DFT results

crystal; symmetry; system; theory; volume per atom [Å3/atom]; measured
rock-salt BaS; Fm-3m, cubic; P = 0.5 GPa; PBE; 33.0; BaS (Fm-3m) at ambient pressure: volume 32.58 Å³/atom (diffraction)
tetragonal Cs2Pb2Cl3Br3; P-4m2, tetragonal; -; PBE; 40.6; -
tetragonal NaCuO; I4/mmm, tetragonal; -1% (001) biaxial strain; MACE-MPA-0 (machine-learned potential); 15.5; unstrained NaCuO (I4/mmm): volume 15.27 Å³/atom (diffraction)
tetragonal PbTiO3; P4mm; -2.4% biaxial strain in the (100) plane; PET-OMat-S (machine-learned potential); 13.6; unstrained PbTiO3 (P4mm): volume 12.66 Å³/atom (90 K, diffraction)
hexagonal K3P; P63/mmc, hexagonal; -; r²SCAN; 35.0; -
Nb2MoO6; P42/mnm; -0.75% uniaxial strain along [001]; PBEsol; 11.3; -
HfTiAg; I4mm; +1% biaxial strain in the (100) plane; PET-MAD-S 1.6 (machine-learned potential); 19.1; -
CoF2; P42/mnm; -3.6% biaxial strain in the (001) plane; PBEsol+U; 11.2; unstrained CoF2 (P42/mnm): volume 11.68 Å³/atom (diffraction)
NiAs-type CrSb; P63/mmc, hexagonal; ferromagnetic; r²SCAN; 21.1; CrSb (P63/mmc): volume 19.88 Å³/atom (diffraction)
PbAl2SnO6; R32; at 7.5 GPa; SevenNet-0 (machine-learned potential); 10.4; -
trigonal HfSnTe4; P-3m1, trigonal; -; PBE+D3(BJ); 30.1; -
Cs4MnAs2Cl12; R-3m; -1.5% uniaxial strain along [1-100]; PBEsol; 28.3; -
tetragonal HfTiC2; P4/mmm, tetragonal; -; r²SCAN+rVV10; 11.4; -
monoclinic SnGe6Si; Cm, monoclinic; -; GFN1-xTB (tight binding); 24.9; -
monoclinic HfTiV2N4; P2/m, monoclinic; -; MACE-MPA-0 (machine-learned potential); 9.6; -
tetragonal PbHfO2S; P4/mmm, tetragonal; P = 5 GPa; PET-OMAD-S (machine-learned potential); 16.4; -
orthorhombic ZnSnO2; Imma, orthorhombic; P = 2 GPa; PBE; 16.8; -
monoclinic Pt5CoSi2Ge; Pm, monoclinic; +2% (001) biaxial strain; PBEsol; 14.3; -
tetragonal TaVS5; I4mm, tetragonal; P = 3 GPa; PET-OMat-S (machine-learned potential); 30.1; -
tetragonal SrAl2SnO6; I-42m, tetragonal; P = 4 GPa; rigid-ion Morse (force field); 10.2; -
monoclinic Cu2InAlO4; C2/m, monoclinic; +0.5% (001) biaxial strain; PBEsol; 11.8; -
Ni; -; spin polarization neglected; PBE; 10.8; Ni (Fm-3m): volume 10.94 Å³/atom (diffraction)
trigonal Cd3S2Se; P3m1, trigonal; uniaxial strain ε = +2% along [0001]; Stillinger-Weber (force field); 26.1; -
hexagonal Lu2GaScS6; P-6m2, hexagonal; -; PBEsol; 22.4; -
rock-salt LiCl; Fm-3m, cubic; uniaxial strain ε = -1.6% along [001]; PBEsol; 16.1; unstrained LiCl (Fm-3m): volume 17.00 Å³/atom (diffraction)
cubic Ba2ZnMoO6; Fm-3m, cubic; -2.25% (001) biaxial strain; MACE-MPA-0 (machine-learned potential); 13.7; -
orthorhombic TaNbNi6; Pmm2, orthorhombic; -0.75% (100) biaxial strain; SevenNet-l3i5 (machine-learned potential); 12.3; -
HfNbTi2Si4; Pmmm; at 2.5 GPa; PBEsol; 15.0; -
trigonal In2Ga4As5Sb; P3m1, trigonal; uniaxial strain ε = +2% along [11-20]; PBEsol; 25.9; -
trigonal SiO2; P3121, trigonal; P = 9 GPa; MACE-MPA-0 (machine-learned potential); 11.3; SiO2 (P3221) at ambient pressure: volume 12.58 Å³/atom (298 K, diffraction)
rhombohedral Tl3AsS3; R3m, rhombohedral; -; PET-OMAD-S (machine-learned potential); 25.5; volume 26.41 Å³/atom (diffraction)
nitratine (NaNO3); R-3c; -1% uniaxial strain along [11-20]; PBEsol; 12.4; unstrained NaNO3 (R-3c): volume 12.48 Å³/atom (293 K, diffraction)